crystal  space group  system  theory  remark  calculated band gap E_g in the photovoltaic cell [eV]  measured
wurtzite-stannite Cu2MgSnS4  -  -  HSE06, with r²SCAN's spin-orbit correction  -  1.56  Cu2MgSnS4 (I-42m): band gap = 1.6 eV
Ga5As3P2  Cmc21  -  HSE06, with r²SCAN's spin-orbit correction  -  1.59  GaAs0.6P0.4 (alloy, F-43m): band gap = 1.91 eV (300 K)
CuMg2InSe4  No. 121  light: 638, lifetime: 1, gap: HSE06, bands: semilocal  HSE06, with r²SCAN's spin-orbit correction  -  1.83  -
Pb5SnO8  P2/m  -  HSE06, with r²SCAN's spin-orbit correction  -  1.66  -
In3Te4Br  No. 5  light: sun, lifetime: 1, gap: HSE06, bands: semilocal  HSE06, with r²SCAN's spin-orbit correction  -  1.40  -
Zn2InPTe2  No. 44  light: sun, lifetime: 1, gap: HSE06, bands: semilocal  HSE06, with r²SCAN's spin-orbit correction  -  1.62  -
ordered Mg0.5Zn0.5Se  No. 33  light: 405, lifetime: 1, gap: HSE06, bands: semilocal  HSE06, with r²SCAN's spin-orbit correction  -  2.92  -
Ba3CdZnSc2As2O5  No. 119  light: sun, lifetime: 1, gap: HSE06, bands: semilocal  HSE06, with r²SCAN's spin-orbit correction  -  1.46  -
LiCu5Al6Te12  C2  light: 520, lifetime: 1, gap: HSE06, bands: semilocal, shift: 0.12  HSE06, with r²SCAN's spin-orbit correction and a shift set by hand  with an input set by hand  2.30  -
LiZn2AlTe4  No. 121  light: 450, lifetime: 1, gap: HSE06, bands: semilocal  HSE06, with r²SCAN's spin-orbit correction  -  2.38  -
Si-I  -  -  HSE06, without spin-orbit coupling  -  1.14  band gap = 1.12 eV (cubic, 298 K)
CdZnTe2  P-4m2  light: sun, lifetime: 1, gap: HSE06, bands: semilocal  HSE06, with r²SCAN's spin-orbit correction  -  1.56  -
2H-AlP  -  light: sun, lifetime: 1, gap: HSE06, bands: semilocal  HSE06, without spin-orbit coupling  -  2.66  AlP (adamantine, F-43m): band gap = 2.41 eV (300 K)
AgAl3As2Se2  No. 115  light: 520, lifetime: 1, gap: HSE06, bands: semilocal  HSE06, with r²SCAN's spin-orbit correction  -  2.02  -